Simulation summary

CaZnGa (Imm2) by r²SCAN, from the optical spectrum → plasma frequency of the Drude term 3.95 eV
simple cubic bismuth by r²SCAN → volume per atom 34 Å3/atom [observed: Bi (R-3m): volume 35.38 Å³/atom (diffraction)]
La2CeO5 (Imm2), without spin polarization by r²SCAN → volume per atom 17 Å3/atom
SbAsBr6 (P31c) by r²SCAN+D3 → mass per unit volume 3.98 g/cm3
SrCuSeF (P4/nmm) by r²SCAN+rVV10 → mass per unit volume 5.80 g/cm3, E_hull (compound itself excluded from the hull) -23 meV/atom, cohesive energy 4.70 eV per atom
SrTa2Cl12 (I41/a), without spin polarization by r²SCAN+rVV10 → mass per unit volume 3.12 g/cm3, cohesive energy 4.15 eV per atom
NaHoTi2O6 (Pbcm) by r²SCAN, of the electrons alone, at long wavelengths → refractive index (RI) 2.282, birefringence Δn 0.069
titanyl chloride (TiOCl2) (Imm2) by HSE06 → theoretical electronic band gap 3.3 eV
ZrCoP (Pnma) by r²SCAN → formation energy per atom -1.1 eV per atom
BaScO2F (P4/mmm) by r²SCAN → theoretical electronic band gap 3.6 eV
CaIn2Te (I4/mmm), wavelength: 633, thickness: 10 by PBEsol → b* value 3, chroma in the L*a*b* color space 4, planar-surface α_s 33 %, visible light transmittance of a film 10 nm thick 21 %, bandwidth of hyperbolic dispersion 0.00 eV, polarised reflectance contrast ΔR at 633 nm 3 points
Ni5PdGaTe2 (I4mm) by PBEsol → mass per unit volume 8.86 g/cm3, density of states at the Fermi level 0.50 per eV per atom
PtBe5 (F-43m) by r²SCAN → net spin moment 0.0 μB/atom
CaPd2GeSb (P4/nmm), element: Ca by PET-MAD, harmonic (on a structure that the potential relaxed and DFT didn't) → lowest zone-center optical phonon frequency (MLIP, imaginary shown as negative) -27 cm^-1, highest zone-centre mode wavenumber from an ML force field neglecting LO/TO splitting 229 cm^-1, lowest phonon frequency at cell-doubling wavevectors from a machine-learning potential (negative if imaginary) -36 cm^-1, MLIP minimum phonon frequency ω_min (negative if imaginary, otherwise 0) -36 cm^-1, MLIP maximum phonon frequency 229 cm^-1
LiSbP2Se6 (P21) by r²SCAN → mass per unit volume 4.19 g/cm3, E_hull (compound itself excluded from the hull) 49 meV/atom, cohesive energy 2.97 eV per atom
TbFe2C2 (I4/mmm) by r²SCAN (remark: 4f moments left out) → net spin moment 0.0 μB/atom
K3NaNi2Se4 (Pmm2) by r²SCAN+rVV10 → volume per atom 24 Å3/atom
HfMnB4 (Cmmm) by r²SCAN → volume per atom 9 Å3/atom
La6UO12 (R-3) by r²SCAN → wave-like tunneling fraction of the lattice thermal conductivity at room temperature calculated with r2SCAN 9 %, mean relative phonon linewidth at room temperature (r2SCAN) 2.4 %, lattice contribution to the thermal conductivity at room temperature, maximized over direction (Boltzmann equation, r2SCAN functional) 5.00 W/(m·K), phonon MFP at 50% of cumulative κ_L at room temperature from the Boltzmann transport equation with r2SCAN 45.7 nm, κ_L (avg., isotopically pure, 300 K, r2SCAN-BTE) 4.42 W/(m·K), Γ_4ph/Γ_total of heat-carrying phonons at room temperature (r2SCAN, BTE) 5 %
LaMgSnH (P-6m2) by derived from G0W0 from r²SCAN → theoretical G0W0 band gap 0.61 eV
hafnium disulfide (HfS2) (Fd-3m) by r²SCAN → formation energy per atom -1.8 eV per atom
BaZn2Ge2 (I4/mmm) by PBEsol → intrinsic resistivity at 300 K 40 uOhm cm
Bi3Te2Cl10 (P-1) by r²SCAN, of the electrons alone, at long wavelengths → birefringence Δn 0.161, refractive index (RI) 2.176
LiHgTa2O6 (R-3) by r²SCAN+rVV10 → mass per unit volume 7.60 g/cm3, E_hull (compound itself excluded from the hull) 72 meV/atom, cohesive energy 6.19 eV per atom